Calculated properties

Formula; Symmetry; Case; Theory; Remark; Result; measured
Cl6FeIn2Pb; R-3; -0.8% uniaxial strain along [11-20]; MS-B86bl; -; magnetic moment 0.40 μB per atom; -
AsAt3P2Sr6; C2/m; -; SCAN; doubtful; hole mass (harmonic mean over directions) 0.808 m_e; -
ordered Cs0.5K2.5P; P3m1; -; rSCAN; doubtful: it includes the strain energy of another functional's geometry; formation energy -0.30 eV per atom; -
NbNiV4; F-43m; -; PBEsol; -; volume 13.7 Å³ per atom; -
FeAg2Al3Ga3; P-62m; -; PBEsol; -; "density 6.692 g/cm³; mean distance to the nearest neighbour 2.561 Å; lattice constant a 7.234 Å; lattice constant c 3.076 Å; mean distance from the Ag site to its 9 nearest neighbours 2.754 Å"; -
alpha-cristobalite GeO2; P41212; +1.6% biaxial strain in the (100) plane; PBEsol; -; "hole mass (harmonic mean over directions) 2.858 m_e; energy relative to the unstrained cell 0.632 meV/atom; mean in-plane stress, positive in tension 0.735 GPa"; -
Nb5Te4; I4/m; +3% uniaxial strain along [001]; PET-OMat-S (machine-learned potential); -; volume 23.1 Å³ per atom; unstrained Nb5Te4 (I4/m): volume 21.63 Å³/atom (diffraction)
At2Cd; I-42d; -; HISS; -; "elastic constant C13 5.82 GPa; elastic constant C33 12.06 GPa; elastic constant C44 6.58 GPa; Poisson's ratio (Hill average) 0.225; longitudinal speed of sound in a polycrystal 1.301 km/s; transverse speed of sound in a polycrystal 0.775 km/s"; -
hexagonal indium(III) nitride; -; +1.5% biaxial strain in the (0001) plane; PBEsol; -; lowest optical phonon at the zone centre (negative if imaginary) 86.83 cm⁻¹; -
AlMn2; I4/mmm; -; optPBE-vdW; -; elastic Debye temperature 637.6 K; -
Ag3BiKRb2Sb; R3m; -; PBEsol; -; bulk modulus 19 GPa; -
Cr3NPt; P-4m2; -; OFR2; -; formation energy -0.44 eV per atom; -
Co6Fe4Pd5Pt; P-1; -; PBEsol; doubtful: the cells may differ in a second way, such as a distortion that only some of them made, so their differences needn't come from the stated change; "density of states within about 0.4 eV of the Fermi level 1.062 states/eV per atom; spin polarisation near the Fermi level -63.44 %; largest spin moment on one atom 2.791 μB"; -
Au2NiSn; P4/mmm; -; optB86b-vdW; without LO-TO splitting; highest zone-center phonon 155 cm⁻¹; -
ordered In1.5Ga1.5NAs2; P3m1; -; PBEsol; -; volume 20.9 Å³ per atom; -
C20H16Br4FeS8Se8; P-1; +1% uniaxial strain along [010], other dimensions held; HSE06+D3(BJ); -; theoretical band gap 0.00 eV; -